Calculated properties

With r²SCAN, we obtain for the rubidium indium sulfide RbInS₂ (#15) an E_coh of 3.43 eV atom⁻¹.

As measured, FeSi (P213) has a bulk modulus of 176 GPa (B20, single crystal, single-crystal X-ray diffraction). Calculations on epsilon-iron monosilicide (#198) with GGA-PBE yield a compression modulus of 218 GPa.

Measurements on TmPt2 (Fd-3m) find a volume of 17.97 Å³/atom (diffraction). With vdW-DF-cx, we obtain for TmPt2 (Fd-3m) a V/N of 18.0 Å^3/atom.

In experiments on Co3Al2Si3O12 (Ia-3d), the volume is 9.40 Å³/atom (diffraction). Calculations on Co₃Al₂Si₃O₁₂ (#230) with optB86b-vdW yield a V/N of 9.4 Å^3/atom.

Experimentally, FeS2 (Pa-3) has a shear modulus of 125.7 GPa (295 K, Voigt-Reuss-Hill average of measured elastic constants), a Young's modulus of 286.8 GPa (pyrite, 298 K, average value), a Poisson's ratio of 0.15 (pyrite, isotropic polycrystalline average), a C11 of 385.4 GPa (pyrite, single crystal, 301 K) and a C12 of 31 GPa (pyrite, single crystal, 298 K). Calculations on pyrite ferrous disulfide (#205) with OFR2 yield a G (polycrystalline average) of 143 GPa, an isotropic modulus of elasticity E of 334 GPa, a ν (polycrystalline) of 0.164, a single-crystal elastic constant C11 of 419 GPa, a single-crystal elastic constant C12 of 39.1 GPa and a single-crystal elastic constant C13 of 39.1 GPa.

With r²SCAN, we obtain for danburite (CaSi₂B₂O₈) (at the r2SCAN+rVV10 geometry) an ε∞ of 2.71.

In experiments on FeOCl (Pmmn), the band gap is 1.9 eV. Calculations on FeOCl (Pmmn) (on the r2SCAN+U+rVV10 structure) with r2SCAN0 yield a calculated band gap of 4.32 eV.

Measurements on Sm2Mn3Sb4S12 (C2/m) find an optical gap of 1.5 eV. Calculations on Sm₂Mn₃Sb₄S₁₂ (#12) with BEEF-vdW (remark: 4f levels left out) yield a calculated minimum direct energy gap of 1.30 eV.

In experiments on SrSe (Fm-3m), the zone-centre LO phonon is 201 cm⁻¹. Calculations on B1 strontium monoselenide with r2SCAN+rVV10 yield an ω_max(Γ) with LO-TO splitting of 206 cm⁻¹ and an ωLO(Γ) of 206 cm⁻¹.

In the lab, SrCl2 (Fm-3m) shows a band gap of 7.5 eV (Cl K and L2). Calculations on fluorite-type SrCl2 (Fm-3m) with PBE0 yield a calculated band gap of 7.30 eV.

As measured, Cr2AlC (P63/mmc) has a longitudinal speed of sound of 7550 m/s (211 MAX phase), a transverse speed of sound of 4770 m/s (211 MAX phase) and a Debye temperature of 644 K (polycrystal, from elastic constants, ultrasonic speeds of sound). Calculations on chromium aluminium carbide MAX phase (#194) with r2SCAN+D4 yield a vL of 8.16 km/s, a transverse speed of sound of 5.08 km/s and a θ_Debye of 746 K.

Experiment gives BaCuSeF (P4/nmm) a band gap of 3.0 eV (298 K, bulk sample, undoped). With an optimally tuned hybrid with spin-orbit coupling, we obtain for BaCuSeF (#129) (single point on the r2SCAN geometry) a calculated band gap of 2.91 eV.

In the lab, CaMg(CO3)2 (R-3) shows a volume of 10.65 Å³/atom (diffraction). With rVV10, we obtain for dolomite calcium magnesium dicarbonate (#148) a V/N of 10.8 Å^3/atom.

With GGA-PBEsol, we obtain for the lithium zinc germanide Li₂ZnGe (#216) a ΔHf of -0.34 eV atom⁻¹.

Calculations on LiYbW2O8 (P2/c) with r2SCAN+D4 yield a spin contribution to the Yb magnetic moment of 0.94 μ_B.

As measured, TmIn3 (Pm-3m) has a = 4.561 Å (ordered Cu3Au type). With rev-vdW-DF2, we obtain for AuCu3-type TmIn₃ a lattice constant a of 4.580 Å.

Calculations on osmium(IV) oxide (OsO₂) (#136) with r2SCANh yield a calculated band gap of 0.20 eV.

Measurements on In2Te3 (F-43m) find a smallest direct gap of 1.14 eV (298 K). Calculations on indium sesquitelluride (In₂Te₃) (#44) (at the r2SCAN+rVV10 geometry) with B3LYP yield a calculated minimum direct energy gap of 1.26 eV.

Measurements on HfB2 (P6/mmm) find a bulk modulus of 210 GPa (298 K, derived from measured Young's and shear moduli; common value for TiB2, ZrB2 and HfB2). With PET-OMat, Reuss's bound at 300 K, on a structure that the potential relaxed and DFT didn't, we obtain for AlB2-type hafnium diboride a compression modulus of 228 GPa.

With QSGW, we obtain for alpha-BaZn₂As₂ (#62) (single point on the r2SCAN geometry) a calculated minimum direct energy gap of 1.15 eV.

Calculations on SnP₂S₆ (#146) with optB88-vdW yield a calculated minimum direct energy gap of 1.24 eV.

Measurements on Na2S (Fm-3m) find a C44 of 21.3 GPa (antifluorite). With optB88-vdW, we obtain for antifluorite sodium monosulfide (#225) a single-crystal elastic constant C33 of 55.8 GPa, a single-crystal elastic constant C44 of 18.4 GPa and a single-crystal elastic constant C66 of 18.4 GPa.

Calculations on CTGS (calcium tantalum gallium silicate) with HSE yield a calculated band gap of 5.87 eV.

Experimentally, WSi2 (I4/mmm) has a formation enthalpy of -92 kJ/mol (MoSi2-type, C11b, 298 K). Calculations on tetragonal WSi2 (I4/mmm) with r2SCAN+rVV10 yield a ΔHf of -0.33 eV atom⁻¹.